Calculated properties

At the PBEsol level, Cl1 F2 Rb1 (R-3m) (on the lattice of CsClF2) shows a computed band gap of 3.4 eV.

At the PBEsol level, Zn3Mg3Se5Te (P3m1) (remark: without LO-TO splitting) shows a highest zone-center phonon frequency of 338 cm-1.

According to PBEsol, Al1 Zn2 (Cmmm) (on the lattice of Ag2Al) has a lowest optical phonon at the zone centre (negative if imaginary) of 42.23 cm⁻¹.

At the PBEsol level, Ge1 Pt1 Zr1 (P63mc) shows a volume of 17 Å³/atom. Measurements on Ge1 Pt1 Zr1 (Pnma) find a volume of 16.91 Å³/atom (295 K, diffraction).

At the PBEsol level, Al1 F6 Rh1 (R-3) shows a static dielectric constant of 5.

At the PET-OMAD-S (machine-learned potential) level, Si1 W1 (P4/nmm) (-1% uniaxial strain along [100]) (remark: without LO-TO splitting) shows a highest zone-center phonon frequency of 374 cm-1.

At the PBEsol on HSE06 bands+SOC level, Mg2 Pb1 S3 (P-3m1) shows an electron mobility at 300 K (mean over directions) of 51.27 cm²/(V s), an electron mobility at 300 K (in the basal plane) of 39.71 cm²/(V s), an electron mobility at 300 K (along c) of 74.39 cm²/(V s), a hole mobility at 300 K (mean over directions) of 68.28 cm²/(V s), a hole mobility at 300 K (in the basal plane) of 41.13 cm²/(V s) and a hole mobility at 300 K (along c) of 122.6 cm²/(V s).

At the r2SCAN+rVV10 level, PtGe2 (Fm-3m) (on the lattice of PtSn2) shows a density of states within about 0.2 eV of the Fermi level of 0.478 states/eV per atom, a Drude plasma energy (mean over directions) of 6.033 eV and a resistivity times mean free path, ρλ (mean over directions) of 11.68 10⁻¹⁶ Ω m².

According to HSE06+D3(BJ), Hf1 Se2 Te2 Ti1 (P-3m1) (+1% uniaxial strain along [11-20]) has a density of states within about 0.2 eV of the Fermi level of 0.286 states/eV per atom, an energy relative to the unstrained cell of 0.807 meV/atom and a uniaxial stress, positive in tension of 1.082 GPa.

According to r2SCAN-L, Al1 Mg1 Pd2 (Fm-3m) (remark: doubtful) has a mean Fermi velocity of 9.100 10⁵ m/s.

At the HSEsol level, RbFeIrAs2 (I-4m2) (remark: doubtful: it relaxed to a cell whose proportions differ from the given one's by over 8%) shows a highest zone-centre vibration of the computed cell of 293.3 cm⁻¹ and a largest spin moment on one atom of 2.971 μB.

According to BEEF-vdW, Ag1 Al1 S2 (P-4m2) (at 1 GPa) has a computed smallest direct gap of 1.723 eV. In experiments on Ag1 Al1 S2 (chalcopyrite, I-42d) at ambient pressure, the band gap is 3.13 eV.

At the rVV10 level, Li1 S2 Sb1 (Pnma) (remark: without LO-TO splitting) shows a highest zone-center phonon frequency of 425 cm-1.

According to r2SCAN+rVV10, AlB2-type YSi2 (+3.6% uniaxial strain along [1-100], other dimensions held) has a density of states within about 0.2 eV of the Fermi level of 0.543 states/eV per atom, a mean Fermi velocity of 7.299 10⁵ m/s and a uniaxial stress, positive in tension of 3.413 GPa.

At the rVV10 level, ordered MoS0.5Se1.5 (P-3m1) (on the lattice of Ti2SSe3) shows a density of states within about 0.4 eV of the Fermi level of 0.784 states/eV per atom.

At the PBEsol level, Cu2CdGeS2Te2 (C2) shows a shear modulus (Hill average) of 24.72 GPa, a Young's modulus (Hill average) of 65.80 GPa, a Poisson's ratio (Hill average) of 0.331, a longitudinal speed of sound in a polycrystal of 4.170 km/s, a transverse speed of sound in a polycrystal of 2.096 km/s and an elastic Debye temperature of 245.0 K.

According to vdW-DF-cx, rock-salt PbSe (Fm-3m) (+0.5% biaxial strain in the (110) plane) has a computed band gap of 0.4 eV. Experimentally, unstrained PbSe (cubic, Fm-3m) has a band gap of 0.27 eV (300 K).

According to HSE06, C3 Lu2 N6 (R32) has a formation energy of -0.8 eV/atom.

At the r2SCAN level, Cu2 Pt3 W1 (P4/mmm) shows a resistivity times mean free path, ρλ (along c) of 14.48 10⁻¹⁶ Ω m².

According to r2SCAN, Bi1 Cd1 Cs1 (P4/nmm) has a density of 6.391 g/cm³, a mean distance to the nearest neighbour of 3.331 Å, a lattice constant a of 5.095 Å, a lattice constant c of 9.096 Å and a mean distance from the Bi site to its 4 nearest neighbours of 3.068 Å.

According to HSE06, Mo1 Nb1 Ni4 Si6 (Pm) has a formation energy of -0.3 eV/atom.

At the r2SCAN level, AlPt2In (Pmm2) shows a volume of 18 Å³/atom.

At the mBEEF level, ordered BaGa0.5Al0.5 (R3m) (+3% biaxial strain in the (0001) plane) shows a density of states within about 0.2 eV of the Fermi level of 0.481 states/eV per atom and a mean in-plane stress, positive in tension of 1.697 GPa.

According to r2SCAN, Ga2Al2As3P (Cmm2) has a transverse speed of sound in a polycrystal of 3.378 km/s and an elastic Debye temperature of 397.2 K.

At the HSE06 level, Al2 Be1 Se1 Te3 (P1) shows a formation energy of -0.6 eV/atom.

According to SevenNet-0 (machine-learned potential), Br1 H1 O1 Sr1 (P63mc) has a shear modulus (Hill average) of 13.54 GPa, a Young's modulus (Hill average) of 35.54 GPa, an elastic constant C11 of 59.74 GPa, an elastic constant C12 of 24.47 GPa, an elastic constant C13 of 17.73 GPa and an elastic constant C33 of 48.36 GPa.

According to PBEsol, SrCoGa (P4/nmm) (remark: doubtful) has a phonon-limited resistivity at 300 K of 39 μΩ cm.

At the MACE-MPA-0 (machine-learned potential) level, MgPd2 (Fd-3m) shows a bulk modulus of 108 GPa.

At the LDA level, Pt3 Ru1 (Pmmm) (remark: doubtful) shows a mean Fermi velocity of 3.516 10⁵ m/s.

At the optB88-vdW level, Hg1 S2 Sn1 (R3m) shows a computed band gap of 0.6 eV.

At the PBEsol level, BeZn4S4Te (R3m) shows a volume of 20 Å³/atom.

At the PBEsol level, ordered Cd0.5Hg0.5S (C2) (-1.2% biaxial strain in the (010) plane) (remark: without LO-TO splitting) shows a highest zone-center phonon frequency of 325 cm-1.